DFT results

With r2SCAN+D3, we obtain for TmPO4 (I41/amd) a lattice parameter along the a axis of 6.780 Å and a c-axis lattice parameter of 5.938 Å. Experiment gives it a = 6.839, c = 5.986 Å (tetragonal).

Calculations on Cu3Au-type PdAu3 with LDA yield a lattice parameter along the a axis of 3.991 Å.

Calculations on rock-salt calcium oxide (Fm-3m, #225) with SCAN yield a lattice parameter along the a axis of 4.782 Å. When it is measured, a = 4.8 Å (cF8).

Calculations on rock-salt BaO (Fm-3m) with r²SCAN yield a lattice parameter along the a axis of 5.544 Å. Measurements on BaO (Fm-3m) find a = 5.52 Å (sodium chloride structure, 298 K).

With MS2, we obtain for chromium(II) orthosilicate (Fddd, #70) a lattice parameter along the a axis of 5.679 Å, a lattice parameter b of 9.645 Å and a c-axis lattice parameter of 11.078 Å. Experimentally, it has a = 5.701, b = 9.585, c = 11.165 Å (diffraction, on the paper's own axes).

With revPBE+D3, we obtain for half-Heusler lithium zinc phosphide a lattice parameter along the a axis of 5.584 Å. Experiment gives it a = 5.76 Å (filled zincblende).

Calculations on CsSmCdSe3 (Cmcm, #63) with optB86b-vdW yield a lattice parameter along the a axis of 4.305 Å, a lattice parameter b of 15.787 Å and a c-axis lattice parameter of 11.198 Å. Experimentally, it has a = 4.3, b = 15.779, c = 11.201 Å (153 K, diffraction, on the paper's own axes).

With vdW-DF2, we obtain for orthorhombic tin selenide (Pnma, #62) a lattice parameter along the a axis of 12.537 Å, a lattice parameter b of 4.323 Å and a c-axis lattice parameter of 4.902 Å. Experiment gives SnSe (Pnma) a = 11.48 Å (orthorhombic Pnma, Pnma setting, powder X-ray diffraction, on the paper's own axes).

With GGA-PBEsol, we obtain for chalcopyrite copper gallium diselenide (I-42d, #122) a lattice parameter along the a axis of 5.574 Å and a c-axis lattice parameter of 11.081 Å. When it is measured, a = 5.618 Å.

With revPBE+D3, we obtain for rhenium(VII) oxide (P212121, #19) (remark: D3 may have made this false) a lattice parameter along the a axis of 5.530 Å, a lattice parameter b of 12.706 Å and a c-axis lattice parameter of 15.350 Å. As measured, it has a = 5.448, b = 12.508, c = 15.196 Å (diffraction, on the paper's own axes).

With vdW-DF-cx, we obtain for orthorhombic barium bromide a lattice parameter along the a axis of 8.165 Å, a lattice parameter b of 4.908 Å and a c-axis lattice parameter of 9.869 Å. When BaBr2 (Pnma) is measured, a = 8.276, b = 4.956, c = 9.919 Å (diffraction, on the paper's own axes).

Calculations on double perovskite barium nickel tungstate with LAK yield a lattice parameter along the a axis of 8.159 Å. In experiments on Ba2NiWO6 (Fm-3m), a = 8.075 Å (polycrystal, powder X-ray diffraction).

With HSE06+D3, we obtain for MgNi3C (Pm-3m, #221) a lattice parameter along the a axis of 3.730 Å. When it is measured, a = 3.806 Å (cubic antiperovskite, powder).

With r2SCAN+D3, we obtain for orthorhombic copper germanate a lattice parameter along the a axis of 8.298 Å, a lattice parameter b of 2.945 Å and a c-axis lattice parameter of 4.820 Å. As measured, it has a = 8.475, b = 2.943, c = 4.802 Å (on the paper's own axes).

Calculations on α-beryllium chloride (Ibam, #72) with r2SCANh yield a lattice parameter along the a axis of 5.407 Å, a lattice parameter b of 10.074 Å and a c-axis lattice parameter of 5.224 Å. In experiments on BeCl2 (Ibam), a = 5.285, b = 9.807, c = 5.227 Å (diffraction, on the paper's own axes).

Calculations on chalcopyrite magnesium silicon phosphide (I-42d, #122) with vdW-DF3-opt2 yield a lattice parameter along the a axis of 5.727 Å and a c-axis lattice parameter of 10.200 Å. As measured, it has a = 5.72, c = 10.12 Å (chalcopyrite, 298 K).